r²SCAN+rVV10 run on tungsten boride WB4 in R-3m, No. 166, (10-14) facet finished: surface energy = 3.21 J/m2
r²SCAN run on Pr2SnS5 in Pbam (remark: 4f levels left out) finished: calculated direct band gap = 0.26 eV
r²SCAN+U+rVV10, without spin-orbit coupling, averaged at 300 K, over all directions run on lanthanum nickel hafnium oxide La2NiHfO6 in P21/c, No. 14 finished: ⟨m_h*⟩ = 10.74 m_0
r²SCAN run on barium strontium titanium oxide BaSrTi2O6 in R3m, No. 160, (01-12) facet (remark: may be polar) finished: surface energy = 1.22 J/m2
r²SCAN+rVV10 run on Na-Sr-Ni-Cd compound NaSr4Ni6Cd in P-3m1, No. 164 finished: volumetric mass density = 4.52 g/cc, cohesive energy E_c = 3.32 eV atom⁻¹, Fermi-level density of states = 0.649 per eV per atom
r²SCAN+rVV10 run on tetragonal As2O5, (201) facet finished: surface energy = 0.98 J/m2
r²SCAN run on SnAl6Pb2Si6O24 in P-3, No. 147 finished: bulk modulus B = 102 GPa
r²SCAN run on Mg-Ta-Ir-Zn compound MgTaIrZn in F-43m, No. 216 finished: volumetric mass density = 12.38 g/cc, cohesive energy E_c = 4.94 eV atom⁻¹
r²SCAN run on Ta-Re-Pt compound Ta4RePt2 in P4/nmm, No. 129, (001) facet finished: surface energy = 2.12 J/m2
r²SCANh run on Cu16Mg7PtSi8Se24S8 in Cm finished: atomic volume = 20.9 Å³ per atom
r²SCAN run on Sc-W-Mo compound ScW2Mo in P3m1, No. 156 finished: calculated band gap = 0.00 eV
r²SCAN+U run on NiTi7V7O28P in P1, No. 1 finished: bulk modulus B = 134 GPa
an estimate of Ce³⁺'s light (PBEsol ΔSCF and a learned potential's force constants, scaled to measurement) run on Y3Rb2BO4N2 in P63/mmc, No. 194 finished: predicted energy of the 5d–4f luminescence of Ce³⁺ = 2.17 eV
band alignment (HSE06, as a correction to r²SCAN+rVV10) run on CuLiSiS3 in P21, No. 4, (001) facet finished: CBM energy above the H⁺/H₂ level at pH 7 (HSE06) = 1.32 eV, band-edge overpotential for oxygen evolution χ(O₂) at pH 7 (HSE06) = 0.55 eV, minimum HSE06 band-edge margin of the lowest-energy surface for straddling the water redox potentials at neutral pH = 0.55 eV
r²SCAN run on titanium gold carbide Ti3Au3C2 in R-3m, No. 166 finished: volumetric mass density = 11.26 g/cc, energy relative to competing phases = 10 meV per atom, cohesive energy E_c = 5.62 eV atom⁻¹, Fermi-level density of states = 0.37 per eV per atom
HSE06 run on magnesium tin oxide Mg2SnO4 in Pnma, No. 62 finished: calculated band gap = 3.74 eV